{"compound": "WTi3Si4", "space_group": "No. 25", "system": "biaxial ε∥ = -1%, (001) plane", "method": "DFT (PBE)", "V/N [A^3/atom]": 14.8}
{"compound": "CoNi2B3", "space_group": "No. 12", "system": "at 1.5 GPa", "method": "DFT (r2SCAN)", "a-axis lattice constant [Å]": 7.231, "b-axis length [Å]": 2.896, "c [Å]": 8.897, "ρ [g/cm3]": 7.442, "mean nearest-neighbour distance [Å]": 1.924, "shortest B–neighbor distance in the first coordination shell [Å]": 1.774}
{"compound": "ordered Sn0.25Ge0.25Si0.5O2", "space_group": "No. 143", "system": "(0001) in-plane biaxial strain of +2.4%, no out-of-plane cell relaxation", "method": "GLLB-SC", "remark": "doubtful", "hole effective mass (harmonic mean over directions) [m_0]": 3.634}
{"compound": "omeiite (OsAs2)", "space_group": "Pnnm", "method": "DFT (PBE)", "bulk modulus K [GPa]": 165}
{"compound": "ZnCl2", "space_group": "No. 166", "system": "at 1.5 GPa", "method": "DFT-LDA", "theoretical min. direct gap [eV]": 4.099}
{"compound": "CaYb", "space_group": "No. 59", "method": "DFT (PBEsol)", "remark": "without LO-TO splitting", "ω_max(Γ) [cm-1]": 172}
{"compound": "Co3IrCr3C7", "space_group": "No. 63", "method": "DFT (PBE)", "a-axis lattice constant [Å]": 3.758, "b-axis length [Å]": 19.57, "c [Å]": 7.333}
{"compound": "Fe5Co4Pd", "space_group": "No. 123", "system": "biaxial ε∥ = +2%, (001) plane", "method": "DFT (PBE)", "remark": "doubtful: the k-mesh, or the interpolation on it, may be too coarse", "density of electronic states g(E) within roughly 0.2 eV on either side of the Fermi level [states/eV per atom]": 0.780, "spin polarisation near the Fermi level [%]": -61.85}
{"compound": "SnPbSeTe", "space_group": "No. 31", "system": "at 1.5 GPa", "method": "TASK", "hole effective mass (harmonic mean over directions) [m_0]": 0.229}
{"compound": "CrFePt2P2", "space_group": "No. 189", "method": "DFT (PBE)", "magnetization M [μB/atom]": 0.79}
{"compound": "Pb3ZnO4", "space_group": "No. 123", "method": "rVV10", "remark": "without LO-TO splitting", "ω_max(Γ) [cm-1]": 507}
{"compound": "wurtzite BeO", "system": "+3% strain applied along the [0001] axis", "method": "DFT (PBEsol)", "V/N [A^3/atom]": 7.0, "experiment": "unstrained BeO (P63mc): volume 6.90 Å³/atom (diffraction)"}
{"compound": "B2 CoGa", "system": "-1.2% strain applied along the [110] axis", "method": "PET-OMAD-S (machine-learned potential)", "minimum optical phonon frequency ω_min at the Γ point (imaginary modes negative) [cm-1]": 233.2}
{"compound": "HgAs2O6", "space_group": "P-31m", "system": "+2.25% biaxial strain in the (0001) plane", "method": "HSE06@PBE", "theoretical VBM–CBM gap [eV]": 2.00}
{"compound": "Zr2Ni2Ge3Si", "space_group": "Pm", "method": "MACE-MPA-0 (machine-learned potential)", "minimum optical phonon frequency ω_min at the Γ point (imaginary modes negative) [cm-1]": 64.85}
{"compound": "Co3Cu3Cd2N2", "space_group": "No. 115", "system": "biaxial ε∥ = +2.4%, (001) plane", "method": "DFT (PBE)", "a-axis lattice constant [Å]": 3.991, "c [Å]": 7.684, "ρ [g/cm3]": 8.414, "mean nearest-neighbour distance [Å]": 2.110, "shortest Co–neighbor distance in the first coordination shell [Å]": 1.871, "longest Co–neighbour distance in the first coordination sphere [Å]": 1.996}
{"compound": "MgZn5O6", "space_group": "No. 156", "method": "DFT-LDA", "remark": "doubtful: it includes the strain energy of another functional's geometry", "enthalpy of formation [eV per atom]": -2.02}
{"compound": "ordered Si0.5Ge0.5", "space_group": "No. 156", "method": "DFT-LDA", "elastic stiffness c33 [GPa]": 181.1, "elastic stiffness c44 [GPa]": 52.32, "νH": 0.224, "theoretical Vickers hardness (Hv, empirical model) [GPa]": 8.758, "longitudinal acoustic velocity (polycrystalline average) [km/s]": 6.392, "transverse acoustic velocity vT in polycrystalline form [km/s]": 3.812}
{"compound": "InAlO3", "space_group": "No. 146", "method": "MACE-MPA-0 (machine-learned potential)", "minimum optical phonon frequency ω_min at the Γ point (imaginary modes negative) [cm-1]": 137.6}
{"compound": "SnZnS2", "space_group": "No. 187", "method": "hybrid DFT (HSE06)", "theoretical VBM–CBM gap [eV]": 0.91}
{"compound": "ordered CdSe0.5Te0.5", "space_group": "No. 8", "method": "MACE-MPA-0+D3(BJ) (machine-learned potential)", "enthalpy of formation [eV per atom]": -0.46}
{"compound": "RuCo2PtSi8", "space_group": "No. 47", "method": "DFT (r2SCAN)", "enthalpy of formation [eV per atom]": -0.40}
{"compound": "ordered Zn0.5Hg0.5Se0.5Te0.5", "space_group": "No. 160", "method": "PBE+D3(BJ)", "minimum optical phonon frequency ω_min at the Γ point (imaginary modes negative) [cm-1]": 20.55}
{"compound": "Al3B5N8", "space_group": "No. 25", "system": "at 1 GPa", "method": "DFT-LDA", "theoretical min. direct gap [eV]": 2.666}
{"compound": "Ga6Se5S", "space_group": "Cm", "method": "PBE+D3(BJ)", "hole effective mass (harmonic mean over directions) [m_0]": 0.238}
{"compound": "ordered Si0.25Ge0.75", "space_group": "No. 115", "system": "biaxial ε∥ = +1.2%, (001) plane", "method": "DFT (PBE)", "V/N [A^3/atom]": 23.4}
{"compound": "SrCaGa2H2F8", "space_group": "I4/mmm", "method": "DFT (PBEsol)", "theoretical VBM–CBM gap [eV]": 4.53}
{"compound": "MnCo4Ni3", "space_group": "No. 115", "method": "RPBE", "density of electronic states g(E) within roughly 0.2 eV on either side of the Fermi level [states/eV per atom]": 1.078, "spin polarisation near the Fermi level [%]": -38.93, "highest spin magnetic moment among all atomic sites [Bohr magnetons]": 2.924}
{"compound": "CsSn", "space_group": "No. 63", "system": "in the unit cell of CsGe", "method": "DFT (PBEsol)", "density of electronic states g(E) within roughly 0.2 eV on either side of the Fermi level [states/eV per atom]": 0.408}
{"compound": "NbSSe", "space_group": "No. 164", "system": "in the unit cell of MoSSe", "method": "PBE+D3(BJ)", "mean nearest-neighbour distance [Å]": 2.483, "mean Nb-site bond distance (CN = 6) [Å]": 2.507}
{"compound": "ordered Zr0.25Ti0.75O2", "space_group": "No. 71", "system": "biaxial ε∥ = +2%, (001) plane", "method": "revTPSS", "remark": "doubtful", "CBM effective mass [m_0]": 1.04}
{"compound": "Li2ScTaCo4", "space_group": "R-3m", "method": "DFT (PBE)", "theoretical VBM–CBM gap [eV]": 0.00}